compound & space group & case & method & average volume per atom [Å³ per atom] & experimental value \\
\hline
cubic Co₃Pt₃C & Fd3̄m & - & DFT (PBE) & 12.5 & - \\
BiGaO3 & I4/mcm & at 9 GPa & DFT (PBE) & 11.4 & - \\
rhombohedral Lu₄Ni₉As₅ & R3̄m & - & DFT (PBE) & 15.0 & - \\
In5Al3P7As & Cm & - & PET-OMAD-S (machine-learned potential) & 23.7 & - \\
tetragonal RbAgO & I4/mmm & biaxial ε_∥ = -1.5%, (001) plane & DFT (PBEsol) & 23.3 & unstrained RbAgO (I4/mmm): volume = 23.74 Å³/atom (diffraction) \\
cubic Ba₂BiTaO₆ & - & - & DFT (PBE) & 16.3 & - \\
cubic Li₂AuSn & F4̄3m & under 1.5 GPa pressure & PBEsol+D3(BJ) & 15.6 & Li2AuSn (F-43m) at ambient pressure: volume = 16.68 Å³/atom (diffraction) \\
tetragonal LaFe₂Ge₂ & I4/mmm & - & SevenNet-0 (machine-learned potential) & 17.7 & - \\
rhombohedral SiNbO₄ & R3̄m & - & DFT (PBE) & 9.4 & - \\
hexagonal GaS & P6₃/mmc & hexagonal wurtzite as starting point & PBE+D3(BJ) & 21.4 & - \\
trigonal ordered Cd₀.₅Hg₀.₅Se₀.₅Te₀.₅ & P3m1 & biaxial ε_∥ = -2%, (0001) plane & PBE+SOC & 32.4 & - \\
Fe2P-type Pd₂Ge & - & - & DFT (PBEsol) & 14.8 & - \\
wurtzite GaSb & P6₃mc & - & r2SCAN+D3(BJ) & 28.3 & - \\
MnCoSi2O6 & C2/c & - & PBE+U & 11.9 & - \\
orthorhombic Co₃Ni₂Si₁₀ & Immm & - & PET-OMat-S (machine-learned potential) & 12.9 & - \\
monoclinic ordered W₀.₅Mo₀.₅SSe & Cm & biaxial ε_∥ = -0.5%, (100) plane & PET-MAD-S 1.6+D3(BJ) (machine-learned potential) & 19.1 & - \\
hexagonal W₂MoN₃ & P6̄m2 & uniaxial [11̄00] strain of -2% & DFT (PBEsol) & 10.0 & - \\
monoclinic CuGaI₄ & P2/m & under 6 GPa pressure & PBE+D3(BJ) & 26.0 & CuGaI4 (I-4) at ambient pressure: volume = 35.91 Å³/atom (diffraction) \\
tetragonal Nb₂MnFe & P4/mmm & - & MACE-MPA-0 (machine-learned potential) & 14.4 & - \\
monoclinic MgSiO₃ & Cm & - & DFT (r2SCAN) & 10.1 & MgSiO3 (Pbca): volume = 10.39 Å³/atom (diffraction) \\
trigonal CdHg₂Te₃ & P3m1 & - & DFT (PBEsol) & 34.5 & - \\
K2WOF4 & Cmcm & - & DFT (PBEsol) & 16.8 & - \\
CSi3 & P3m1 & at 1.5 GPa & DFT (PBEsol) & 15.2 & - \\
orthorhombic B₄N₃P & Amm2 & - & vdW-DF2 & 7.8 & - \\
Na2NiSiO4 & Pc & - & PBE+U & 13.0 & - \\
orthorhombic MnInAl & Fmmm & - & DFT (PBEsol) & 17.7 & - \\
SrCuZnGe2 & I-4m2 & - & DFT (PBE) & 19.8 & - \\
wurtzite Si₀.₅Ge₀.₅ & P6₃mc & uniaxial [11̄00] strain of +1% & Tersoff (force field) & 21.4 & - \\
hexagonal Au₄C₂N₃F₃ & P6̄2m & - & PBE+D3(BJ) & 15.8 & - \\
rhombohedral ordered Cd₀.₅Zn₀.₅O & R3m & uniaxial [0001] strain of +1% & PET-OMat-S (machine-learned potential) & 14.6 & - \\
rhombohedral CrMoC₂ & R3̄m & biaxial ε_∥ = +2%, (0001) plane & MACE-MPA-0 (machine-learned potential) & 9.5 & - \\
monoclinic CoPtAl₅ & Cm & - & MACE-MPA-0 (machine-learned potential) & 14.5 & - \\